Calculated properties

[PBEsol] Sn2GeSi7 (Imm2), +4.5% shear strain between [001] and [100]: strain energy Es = 8.046 meV per atom, τ = 2.526 GPa
[PBEsol] La2TiO5 (Pnma), +2% biaxial strain in the (010) plane: computed Eg = 3.38 eV
[PBEsol] WN (Fm-3m): mass density = 16.41 g/cm3, mean nearest-neighbour (NN) spacing = 2.155 angstrom, unit-cell edge length a = 4.311 angstrom, minimum W–neighbor distance d_min = 2.155 angstrom [lab value: a = 4.12 Å (cubic, powder X-ray diffraction); WN (phase not stated): density = 15940 kg/m³]
[PBEsol] Li2ThN2 (P-3), at 6 GPa: V/N = 12.2 Å³ per atom [lab value: Li2ThN2 (P-3) at ambient pressure: volume = 13.11 Å³/atom (diffraction)]
[PBEsol] CoPt3Si4 (Pm), +4.5% shear strain between [010] and [001]: mean nearest-neighbour (NN) spacing = 2.340 angstrom, smallest first-neighbour distance of cobalt = 2.280 angstrom, distance from cobalt to the furthest atom in its first coordination sphere = 2.924 angstrom
[r2SCAN] InGa₂N₃ (P3m1): computed Eg = 0.84 eV
[LDA] B1 PbSe: V/N = 27.4 Å³ per atom [lab value: volume = 28.45 Å³/atom (120 K, diffraction)]
[r2SCAN] ZrTaNb2N4 (P3m1), +2.4% biaxial strain in the (0001) plane: V/N = 11.4 Å³ per atom
[optB88-vdW] Bi-IV (Cmce), +0.5% biaxial strain in the (001) plane: near-Fermi-level density of states (DOS, window half-width ≈ 0.2 eV) = 0.531 states/eV per atom
[PET-MAD-S 1.6 (machine-learned potential)] SnC (P6₃mc), initial symmetry P63mc, configuration 2: V/N = 16.1 Å³ per atom
[LAK] B1 TaC, -3% [111] uniaxial strain, lateral dimensions fixed: near-Fermi-level density of states (DOS, window half-width ≈ 0.2 eV) = 0.278 states/eV per atom, average band velocity magnitude at EF = 10.59 10⁵ m/s
[SevenNet-l3i5 (machine-learned potential)] TaSiC₂ (P3m1), -1% equibiaxial strain in (10-10): strain energy Es = 2.523 meV per atom, mean in-plane stress (negative in compression) = -3.285 GPa
[EAM (force field)] Cu2NiAg (R3m) (remark: without LO-TO splitting): ω_max(Γ) = 255 cm⁻¹
[PBEsol] rock-salt CsBr: unit-cell edge length a = 7.201 angstrom, mass density = 3.786 g/cm3, mean nearest-neighbour (NN) spacing = 3.600 angstrom, minimum Cs–neighbor distance d_min = 3.600 angstrom [lab value: a = 7.23 Å (β, rock-salt); CsBr (CsCl type, Pm-3m): density = 4.44 g/cm³ (293 K)]
[PBEsol+D3(BJ)] LiAsSe₂ (R-3m): V/N = 19.0 Å³ per atom [lab value: LiAsSe2 (Cc): volume = 21.74 Å³/atom (100 K, diffraction)]
[PET-OMAD-S (machine-learned potential)] In₂Sc₂YN₅ (I4mm): V/N = 12.4 Å³ per atom
[PBEsol] LiMg14Ga (Amm2): computed Eg = 0.00 eV
[PBE] Zr₃HfO₈ (I-42m), -0.8% equibiaxial strain in (110): unit-cell edge length a = 5.108 angstrom, lattice parameter c = 10.45 angstrom, mass density = 7.067 g/cm3, mean nearest-neighbour (NN) spacing = 2.072 angstrom, smallest first-neighbour distance of hafnium = 2.059 angstrom, distance from hafnium to the furthest atom in its first coordination sphere = 2.070 angstrom
[rev-vdW-DF2] NiMnCl₂I₂ (Cm), +1.6% uniaxial strain parallel to [001]: unit-cell edge length a = 12.53 angstrom, lattice parameter b = 3.787 angstrom, lattice parameter c = 6.657 angstrom, mass density = 4.682 g/cm3, mean nearest-neighbour (NN) spacing = 2.572 angstrom, smallest first-neighbour distance of manganese = 2.516 angstrom
[PBE] MgZnO2 (R3m): V/N = 12.3 Å³ per atom
[PBE+D3(BJ)] Ag2HgGe (F-43m): computed Eg = 0.00 eV
[PBE] Li2OsFeN6 (R-3), at 4 GPa: near-Fermi-level density of states (DOS, window half-width ≈ 0.2 eV) = 0.560 states/eV per atom, largest local spin magnetic moment μ_spin = 1.056 μB, spin polarization near the Fermi level = 26.78 %
[GFN1-xTB (tight binding)] Ge (I4/mmm): C44 = 29.09 GPa, ν_VRH = 0.319, Vickers hardness (empirical model) = 4.111 GPa, longitudinal wave velocity of the polycrystalline aggregate = 4.653 km s⁻¹, polycrystalline transverse sound velocity = 2.400 km s⁻¹, θD from the mean sound velocity = 271.7 K [lab value: Ge (3-layer polytype, Fd-3m): Debye temperature = 360 K (calorimetric, fitted where Cm = half of 3R); Ge (Fd-3m): Poisson's ratio = 0.28, longitudinal speed of sound = 5.18 km/s (293 K), transverse speed of sound = 3.1 km/s (293 K); Ge (diamond, Fd-3m): Vickers hardness = 780 kgf/mm²]
[PET-OMat-S (machine-learned potential)] HgNaCl₂ (P4/mmm): lowest optical-branch frequency at the BZ center (negative for an imaginary mode) = 53.48 cm⁻¹
[SevenNet-l3i5 (machine-learned potential)] Ta3AlC2 (P63/mmc), -1.5% uniaxial strain along [0001]: strain energy Es = 1.741 meV per atom, tension-positive uniaxial stress = -2.740 GPa
[PBE] NiMo₃Ti₂ (Cm), 1.5 GPa: distance from molybdenum to the furthest atom in its first coordination sphere = 3.041 angstrom, volume change = -0.800 %
[r2SCAN+D4] S (P3₁21), +2.4% equibiaxial strain in (11-20): V/N = 25.9 Å³ per atom [lab value: unstrained S (Fddd): volume = 25.76 Å³/atom (298 K, diffraction)]
[WC] Bi₂LiKO₆ (R3) (remark: doubtful: it includes the strain energy of another functional's geometry): formation energy from the elements = -1.16 eV atom⁻¹
[PBE] W₃Ni (Fm-3m) (remark: without LO-TO splitting): ω_max(Γ) = 187 cm⁻¹
[PBE] Nb₂TaSb₃ (Cm): bulk modulus K = 130 GPa
[TPSS] Zr₃Si₃N₈ (R3): V/N = 11.9 Å³ per atom
[LDA] GeSb2Se4 (R-3m) (remark: doubtful: it includes the strain energy of another functional's geometry): formation energy from the elements = -0.02 eV atom⁻¹